Calculated properties

| Formula | Space group | Case | Method | Remark | Result | experimental value |
|---|---|---|---|---|---|---|
| B2 AgCd | - | - | DFT (PBEsol) | - | N(E) within ~0.2 eV of E<sub>F</sub> 0.264 states/eV per atom; Fermi velocity averaged over the Fermi surface 14.36 10⁵ m/s | - |
| Pt3Pb2TeS | R3m | +1.5% biaxial strain in the (0001) plane | DFT (PBE) | doubtful | N(E) within ~0.2 eV of E<sub>F</sub> 0.256 states/eV per atom | - |
| Sn2FeTaO6 | P4/mmm | - | WC | not the ground state | N(E) within ~0.2 eV of E<sub>F</sub> 0.307 states/eV per atom; spin polarization near E<sub>F</sub> -47.00 %; maximum atom-resolved spin moment 3.309 μB | - |
| hafnium zirconium vanadium nitride (HfZr<sub>2</sub>VN<sub>4</sub>) | No. 25 | -1.2% strain applied along the [010] axis | DFT (PBE) | - | N(E) within ~0.2 eV of E<sub>F</sub> 0.453 states/eV per atom; spin polarization near E<sub>F</sub> 22.09 %; maximum atom-resolved spin moment 1.414 μB; E<sub>strained</sub> − E<sub>unstrained</sub> 2.822 meV/atom; uniaxial stress σ (positive in tension) -6.515 GPa | - |
| breithauptite (nickel antimonide) | No. 194 | -2% strain applied along the [0001] axis | r2SCAN meta-GGA | - | N(E) within ~0.2 eV of E<sub>F</sub> 0.479 states/eV per atom; Fermi velocity averaged over the Fermi surface 6.316 10⁵ m/s; E<sub>strained</sub> − E<sub>unstrained</sub> 3.555 meV/atom; uniaxial stress σ (positive in tension) -3.006 GPa | - |
| TaWCo4 | F-43m | no spin | DFT (PBE) | - | N(E) within ~0.2 eV of E<sub>F</sub> 1.718 states/eV per atom; ΔE vs. the FM-initialized calculation 2.85 meV per Co atom | - |
| tantalum indium carbide (Ta<sub>2</sub>InC) | No. 194 | - | DFT (PBE) | - | N(E) within ~0.2 eV of E<sub>F</sub> 0.425 states/eV per atom | - |
| tin silicide (SnSi<sub>2</sub>) | No. 191 | - | LAK | - | N(E) within ~0.2 eV of E<sub>F</sub> 0.524 states/eV per atom; Fermi velocity averaged over the Fermi surface 11.54 10⁵ m/s | - |
| ordered Zr<sub>0.25</sub>Ti<sub>0.75</sub>N | No. 221 | -2% strain applied along the [001] axis | r2SCAN meta-GGA | - | N(E) within ~0.2 eV of E<sub>F</sub> 0.399 states/eV per atom | - |
| ordered Mg<sub>0.5</sub>Hg<sub>0.25</sub>Zn<sub>0.25</sub>O | No. 99 | [110]–[001] shear strain: +1.2% | PBE+SOC | doubtful | N(E) within ~0.2 eV of E<sub>F</sub> 0.032 states/eV per atom | - |
| Nb2VRe | P2/m | +1% uniaxial strain along [010] | LDA (VWN) | - | N(E) within ~0.2 eV of E<sub>F</sub> 0.746 states/eV per atom; Fermi velocity averaged over the Fermi surface 5.084 10⁵ m/s | - |
| intermetallic W<sub>4</sub>Ag | No. 139 | - | DFT (PBEsol) | - | N(E) within ~0.2 eV of E<sub>F</sub> 0.892 states/eV per atom | - |
| TiTaCSi | No. 160 | at a pressure of 6 GPa | r2SCAN meta-GGA | - | N(E) within ~0.2 eV of E<sub>F</sub> 0.524 states/eV per atom; Fermi velocity averaged over the Fermi surface 4.836 10⁵ m/s | - |
| cubic SrNbO<sub>3</sub> | - | under biaxial strain of +0.5% in the (001) plane | DFT-LDA | - | N(E) within ~0.2 eV of E<sub>F</sub> 0.250 states/eV per atom | - |
| Fe2Pt | R32 | on the lattice of Ru2Pt | DFT (PBEsol) | - | N(E) within ~0.2 eV of E<sub>F</sub> 1.169 states/eV per atom; spin polarization near E<sub>F</sub> -68.72 %; maximum atom-resolved spin moment 2.773 μB | - |
| Ti4NbN5 | R-3m | +0.8% uniaxial strain along [0001] | r2SCAN meta-GGA | - | N(E) within ~0.2 eV of E<sub>F</sub> 0.426 states/eV per atom; E<sub>strained</sub> − E<sub>unstrained</sub> 0.622 meV/atom; uniaxial stress σ (positive in tension) 2.908 GPa | - |
| δ-NbNi<sub>3</sub> | - | under biaxial strain of +1.5% in the (001) plane | r2SCAN meta-GGA | - | N(E) within ~0.2 eV of E<sub>F</sub> 0.644 states/eV per atom; E<sub>strained</sub> − E<sub>unstrained</sub> 5.710 meV/atom; average in-plane normal stress (+ tensile, − compressive) 5.106 GPa | - |
| titanium ruthenium phosphide (TiRuP) | No. 189 | at a pressure of 2 GPa | DFT (PBEsol) | - | N(E) within ~0.2 eV of E<sub>F</sub> 0.739 states/eV per atom | - |
| GaAlNAs | No. 156 | +2% biaxial (0001) strain at constant perpendicular cell length | DFT (PBE) | - | N(E) within ~0.2 eV of E<sub>F</sub> 0.139 states/eV per atom; E<sub>strained</sub> − E<sub>unstrained</sub> 7.848 meV/atom; average in-plane normal stress (+ tensile, − compressive) 3.515 GPa | - |
| PdNiGe2 | Pmn21 | -0.5% uniaxial strain along [100] | DFT (PBEsol) | - | N(E) within ~0.2 eV of E<sub>F</sub> 0.263 states/eV per atom; E<sub>strained</sub> − E<sub>unstrained</sub> 0.056 meV/atom; uniaxial stress σ (positive in tension) -0.213 GPa | - |
| La2Co3 | Cmce | +1% uniaxial strain along [100] | DFT (PBE) | - | N(E) within ~0.2 eV of E<sub>F</sub> 0.960 states/eV per atom; spin polarization near E<sub>F</sub> -25.90 %; maximum atom-resolved spin moment 0.868 μB; E<sub>strained</sub> − E<sub>unstrained</sub> 0.278 meV/atom; uniaxial stress σ (positive in tension) 0.487 GPa | unstrained La2Co3 (Cmce): ordered moment 0.35 μB (powder, for Co, neutron diffraction) |
| vanadium molybdenum nitride (VMoN<sub>2</sub>) | No. 187 | under biaxial strain of +2% in the (0001) plane | r2SCAN meta-GGA | - | N(E) within ~0.2 eV of E<sub>F</sub> 0.586 states/eV per atom; E<sub>strained</sub> − E<sub>unstrained</sub> 14.91 meV/atom; average in-plane normal stress (+ tensile, − compressive) 12.50 GPa | - |
| WC-type NbN | P-6m2 | on the lattice of WN | DFT (PBEsol) | - | N(E) within ~0.2 eV of E<sub>F</sub> 0.103 states/eV per atom | - |
| ReSSe | - | atomically thin sheet | r2SCAN meta-GGA | - | N(E) within ~0.2 eV of E<sub>F</sub> 0.558 states/eV per atom | - |
| tantalum molybdenum nitride (TaMo<sub>2</sub>N<sub>3</sub>) | No. 164 | at a pressure of 6 GPa | WC | - | N(E) within ~0.2 eV of E<sub>F</sub> 0.554 states/eV per atom | - |
| NaLiFe2P2 | P4mm | - | SCAN | - | N(E) within ~0.2 eV of E<sub>F</sub> 0.401 states/eV per atom | - |
| MnCoNi2 | C2/m | - | LAK | - | N(E) within ~0.2 eV of E<sub>F</sub> 0.643 states/eV per atom; Fermi velocity averaged over the Fermi surface 3.783 10⁵ m/s; spin polarization near E<sub>F</sub> -55.85 %; maximum atom-resolved spin moment 3.279 μB | - |
| intermetallic MoCo<sub>9</sub> | No. 187 | under biaxial strain of -0.8% in the (0001) plane | DFT (PBEsol) | - | N(E) within ~0.2 eV of E<sub>F</sub> 0.935 states/eV per atom; spin polarization near E<sub>F</sub> -41.21 %; maximum atom-resolved spin moment 1.645 μB; E<sub>strained</sub> − E<sub>unstrained</sub> 2.082 meV/atom; average in-plane normal stress (+ tensile, − compressive) -3.854 GPa | - |
| ordered PtSi<sub>0.25</sub>Ge<sub>0.75</sub> | No. 6 | at a pressure of 6 GPa | DFT (PBEsol) | - | N(E) within ~0.2 eV of E<sub>F</sub> 0.237 states/eV per atom | - |
| niobium silicide (NbSi) | No. 65 | - | DFT (PBE) | - | N(E) within ~0.2 eV of E<sub>F</sub> 0.529 states/eV per atom | - |
| copper cadmium tin oxide (Cu<sub>2</sub>CdSnO<sub>4</sub>) | No. 164 | under biaxial strain of +3.6% in the (0001) plane | DFT (PBEsol) | doubtful | N(E) within ~0.2 eV of E<sub>F</sub> 0.449 states/eV per atom; E<sub>strained</sub> − E<sub>unstrained</sub> 12.73 meV/atom | - |
| intermetallic SrPb | No. 63 | +2% strain applied along the [100] axis | DFT-LDA | - | N(E) within ~0.2 eV of E<sub>F</sub> 0.427 states/eV per atom; Fermi velocity averaged over the Fermi surface 4.391 10⁵ m/s | - |